crystal; symmetry; system; experimental value; method; remark; result
cubic RbAu (rubidium auride); Pm-3m, cubic; (001) biaxial strain, ε = +1.5%; -; r2SCAN; -; mean clamped-ion dielectric constant 4.889
Zr2Ag; Fmmm; -; -; PBE; -; average DOS within approximately ±0.4 eV of the Fermi level 0.708 states/eV per atom
rhombohedral ordered PbS0.5Se0.5; R3m, rhombohedral; -; -; PET-OMat-S (machine-learned potential); "doubtful: it relaxed to a cell whose proportions differ from the given one's by over 8%; without LO-TO splitting"; highest phonon wavenumber at q = 0 (without LO–TO splitting) 199 cm-1
trigonal Al2As6Ga3Sc; P3m1, trigonal; -; -; PBEsol; -; "density ρ 4.455 g/cm³; mean NN distance 2.468 angstrom; unit cell dimension a 4.021 angstrom; unit-cell parameter c 20.17 angstrom; mean As-site bond distance (CN = 4) 2.484 angstrom"
tetragonal ordered BaZr0.5Ti0.5O3; P4mm, tetragonal; (001) biaxial strain, ε = +3%; unstrained BaZr0.5Ti0.5O3 (alloy, Pm-3m): band gap = 3.3 eV (diffuse reflectance); GW (G₀W₀@PBE); -; computed energy gap 3.84 eV
orthorhombic Co4Fe3Pt; Cmmm, orthorhombic; -1.2% uniaxial strain parallel to [001]; -; MACE-MPA-0 (machine-learned potential); -; cell volume per atom 12.2 Å³ per atom
trigonal ordered MoS0.25Se1.75; P3m1, trigonal; (0001) biaxial strain, ε = +1%; -; LDA; -; electron effective mass 0.69 m_e
trigonal ordered ZnS0.25Se0.5Te0.25; P3m1, trigonal; -; -; PBEsol+D3(BJ); -; formation enthalpy -0.56 eV per atom